Computed values

C15 ZrMn2
functional: PBE
ΔE_f: -0.22 eV atom⁻¹
experiment: ZrMn2 (P63/mmc): formation enthalpy = -74.1 kJ/mol (powder, high-temperature direct synthesis calorimetry)

ordered Hf0.8Ti0.2N (C2/m), [010], [001] shear strain component = +1.5%
functional: PBEsol
DOS within ~0.2 eV of E_F: 0.351 states/eV per atom
ΔE vs. the undeformed cell: 1.665 meV/atom
shearing stress: 3.214 GPa

Ga4NPAs2 (Ama2)
functional: PBE+D3(BJ)
remark: doubtful: it includes the strain energy of another functional's geometry
ΔE_f: -0.27 eV atom⁻¹

ordered Cd0.5Zn0.5S0.5Se0.5 (Pmm2)
functional: Stillinger-Weber (force field)
remark: without LO-TO splitting
highest Γ-point phonon frequency: 430 1/cm

Au3Ge (Fm-3m), with the lattice vectors of Au3Cd
functional: WC
DOS within ~0.2 eV of E_F: 0.214 states/eV per atom
mean magnitude of the group velocity on the Fermi surface: 10.76 10⁵ m/s

ordered In0.5Ga0.5P (Cm), +1% (001) biaxial strain
functional: PBE0@PBE
calculated E_g^dir: 2.336 eV
experiment: unstrained In0.5Ga0.5P (alloy, F-43m): band gap = 1.98 eV

AgCu2Al (P-6m2)
functional: r2SCAN
mean magnitude of the group velocity on the Fermi surface: 10.07 10⁵ m/s

ordered Sn1.5Ge0.5SiN4 (Pm), +2% strain along [001], no Poisson relaxation
functional: HSE06@PBE
calculated electronic band gap: 2.12 eV